First-principles data

orthorhombic LiCuVO4 / r2SCAN0 / magnetic moment: 0.1 μ_B/atom; vs measured: saturation moment per atom = 0.1643 μB (single crystal, in a saturating field, along c, 1.3 K, pulsed-field magnetisation)
CsCl-type LuPd in Pm-3m / AM05 / magnetic moment: 0.0 μ_B/atom
half-Heusler NbFeSb / MS2 / magnetic moment: 0.0 μ_B/atom
tetragonal HfAu2 in I4/mmm, #139 / r2SCAN+D4 / magnetic moment: 0.1 μ_B/atom
orthorhombic CrOCl in Pmmn, #59 / rVV10 (remark: in its own antiferromagnetic order) / magnetic moment: 0.0 μ_B/atom
rhombohedral Sc3CrO6 in R-3, #148 / PBE+U / magnetic moment: 0.3 μ_B/atom
full-Heusler Ni2TiIn / BLYP / magnetic moment: 0.0 μ_B/atom
A15 V3Si in Pm-3n, #223 / PBE0 / magnetic moment: 0.0 μ_B/atom
monazite-type CePO4 / revTPSS / magnetic moment: 0.2 μ_B/atom
hexagonal CeNi2Al3 in P6/mmm, #191 / vdW-DF-cx / magnetic moment: 0.0 μ_B/atom
orthorhombic MnSO4 in Cmcm, #63 / r2SCAN+D4 (remark: in its own antiferromagnetic order) / magnetic moment: 0.0 μ_B/atom
perovskite EuMnO3 / HSE06+D3 / magnetic moment: 0.4 μ_B/atom
α-Na2IrO3 / revPBE+D3 / magnetic moment: 0.2 μ_B/atom
Mn5Si3O12 garnet / DFT-LDA / magnetic moment: 0.0 μ_B/atom
monoclinic Cu2O(SO4) in C2/m, #12 / r2SCAN+U (remark: in its own antiferromagnetic order) / magnetic moment: 0.0 μ_B/atom; vs measured: CuS0.5O2.5 (alloy, C2/m): saturation moment per atom = 0.0575 μB (along b, 1.5 K, neutron diffraction)
mullite-type BiMn2O5 / LAK (remark: in its own antiferromagnetic order) / magnetic moment: 0.0 μ_B/atom